## NbTa2O6 in P-3m1, #164
r2SCAN meta-GGA results
theoretical band gap: 0.00 eV

## GeSi2N4(0 1 0) surface in P2_1/m, #11, thickness t = 4.4 Å
revPBE+D3 results
theoretical band gap: 0.67 eV

## Al2Cu(1 1 0) surface in Pmmm, #47, thickness t = 6.5 Å
DFT (PBEsol) results
theoretical band gap: 0.00 eV
experiment: bulk Al2Cu (Al2Cu type, I4/mcm): band gap 0 eV (a metal, no gap)

## sinoite (disilicon dinitride oxide)
B3LYP results
theoretical band gap: 6.90 eV

## Ni3In2Bi2(0 0 1) surface in C2/m, #12, thickness t = 5.1 Å
r2SCAN meta-GGA results
theoretical band gap: 0.00 eV

## hcp Zn in P63/mmc, (0001) surface, 9.9 Å film
MS2 results
theoretical band gap: 0.00 eV
experiment: bulk Zn (P63/mmc): band gap 0 eV (a metal, no gap)

## NaLiSb2Se4(0 1 0) surface in Cm, #8, thickness t = 8.6 Å
HSE06@PBE results
theoretical band gap: 0.75 eV

## InGaAlP3 in Imm2, #44
DFT (PBEsol) results
theoretical band gap: 1.42 eV